## SnCd2Te3 (I4/mmm)
DFT-LDA results
calculated band gap: 0.00 eV

## TlGaTi2S6 (Pmm2), +1.6% biaxial strain in the (001) plane, other dimensions held
PBE+rVV10L results
calculated band gap: 0.16 eV

## Ca2TiSiO6 (Fm-3m)
DFT (PBEsol) results
calculated band gap: 2.49 eV

## LuYSc2O6 (P4/mmm), on the lattice of LuYAl2O6
HSE06 hybrid DFT results
calculated band gap: 3.96 eV

## GeTiO<sub>4</sub> (P2<sub>1</sub>, no. 4), on the lattice of GeSiO4
HSEsol results
calculated band gap: 5.78 eV

## GeSSe, freestanding sheet
DFT (PBEsol) results
remark: doubtful: the gap is so narrow that the bands may be crossed or inverted
calculated band gap: 0.08 eV

## ZnY<sub>2</sub>Se<sub>4</sub> (Fd-3m, no. 227)
DFT (PBE) results
calculated band gap: 0.25 eV

## WV<sub>2</sub>MoO<sub>10</sub>, freestanding sheet, -0.5% biaxial strain in its plane
rev-vdW-DF2 results
remark: doubtful: the gap is so narrow that the bands may be crossed or inverted
calculated band gap: 0.13 eV

## CaSrZr<sub>2</sub>O<sub>6</sub> (P4/mmm, no. 123)
DFT (PBEsol) results
calculated band gap: 3.28 eV

## Ba<sub>2</sub>HfPbO<sub>6</sub> (P4/mmm, no. 123), +1.5% biaxial strain in the (001) plane
DFT (PBEsol) results
calculated band gap: 0.50 eV

## ZrO<sub>2</sub>, freestanding sheet
optB88-vdW results
calculated band gap: 4.42 eV

## ZrTiPd<sub>2</sub>Sn<sub>2</sub> (P-4m2, no. 115), at 2 GPa
GW (G0W0 from PBE) results
calculated band gap: 0.60 eV

## D022 TaAl3 (I4/mmm), at 4 GPa
vdW-DF-C09 results
calculated band gap: 0.00 eV
measured: TaAl3 (I4/mmm) at ambient pressure: band gap = 0 eV (metallic, no gap)

## AlSb (F-43m), +2% biaxial strain in the (001) plane
HSE06@PBE results
calculated band gap: 1.47 eV
measured: unstrained AlSb (F-43m): band gap = 1.63 eV (300 K)

## Hg4Sb (R-3m), at 3 GPa
PBE+D3(BJ) results
calculated band gap: 0.00 eV

## MgZn<sub>2</sub>O<sub>3</sub> (P3m1, no. 156), at 4 GPa
HSE06@PBE results
calculated band gap: 3.04 eV
measured: MgZn2O3 (alloy, P63mc): band gap = 3.99 eV (film, optical transmission)

## GaAlAsSb (R3m, no. 160), +3% shear strain between [1-100] and [11-20]
r2SCAN meta-GGA results
calculated band gap: 0.66 eV

## rhombohedral BaTiO<sub>3</sub> (R3m, no. 160), +2% uniaxial strain along [0001]
GW (G0W0 from LDA) results
calculated band gap: 4.53 eV
measured: BaTiO3 (P4mm): band gap = 3.2 eV (undoped)

## Zr<sub>2</sub>TiMoS<sub>8</sub> (P2/m, no. 10), -2% uniaxial strain along [100]
DFT-LDA results
calculated band gap: 0.00 eV

## MgPb<sub>2</sub>S<sub>2</sub>Se (Immm, no. 71)
SCAN results
calculated band gap: 0.77 eV

## MnTe (Cmcm, no. 63)
rVV10 results
calculated band gap: 0.00 eV
measured: MnTe (hexagonal, P63/mmc): optical gap = 1.35 eV (80 K, optical absorption)

## NaLaTi2O6 (P4/mmm)
HSE06 hybrid DFT results
calculated band gap: 3.41 eV

## Pb<sub>2</sub>AsI (Amm2, no. 38)
DFT-LDA results
remark: doubtful: the gap is so narrow that the bands may be crossed or inverted
calculated band gap: 0.12 eV

## monoclinic ordered SnS₀.₂₅Se₀.₂₅Te₀.₅ (#10), keeping the Pb₄SSeTe₂ lattice
HSEsol results
calculated band gap: 0.23 eV

## chalcopyrite InGaP<sub>2</sub>, +3% biaxial strain in the (001) plane, other dimensions held
HSE06@PBE results
calculated band gap: 1.39 eV
measured: InGaP2 (phase not stated): band gap = 1.83 eV (p-type layer in tandem cell)

## Cs<sub>2</sub>AuLuI<sub>6</sub> (P4/mmm, no. 123)
DFT (PBE) results
calculated band gap: 0.00 eV

## GaBiO<sub>4</sub> (P3<sub>1</sub>21, no. 152), -3% biaxial strain in the (0001) plane
DFT (PBE) results
calculated band gap: 0.93 eV

## SnC (P6<sub>3</sub>mc, no. 186), +3% biaxial strain in the (0001) plane, other dimensions held
HSE06@PBE results
calculated band gap: 1.13 eV

## 6H-SiC, -1.5% uniaxial strain along [0001]
HSE06 hybrid DFT results
calculated band gap: 2.86 eV
measured: unstrained SiC (6H, P63mc): band gap = 3.02 eV (indirect)

## SrSnS<sub>3</sub> (Amm2, no. 38), at 3 GPa
TPSS results
calculated band gap: 0.00 eV

## Y<sub>2</sub>InGaO<sub>6</sub> (P-6m2, no. 187), +1% uniaxial strain along [11-20]
DFT (PBEsol) results
calculated band gap: 2.31 eV

## BaAg<sub>2</sub>Ga (R-3m, no. 166), +0.5% biaxial strain in the (0001) plane
DFT-LDA results
calculated band gap: 0.00 eV